First-principles data

compound; symmetry; system; theory; average volume per atom [Å^3/atom]; lab value
A15 trivanadium silicide; Pm-3n; ε_[110] = -1%, uniaxial; PBEsol; 12.6; unstrained V3Si (Pm-3n): volume 13.24 Å³/atom (diffraction)
CoIn6; P4/mmm; -; PET-OMat-S (machine-learned potential); 24.0; -
BaTiPb2O6; P4mm; -; PBEsol; 14.5; -
LiLu2NbO6; P21/c; biaxial ε∥ = +0.8%, (010) plane; SevenNet-l3i5 (machine-learned potential); 12.2; -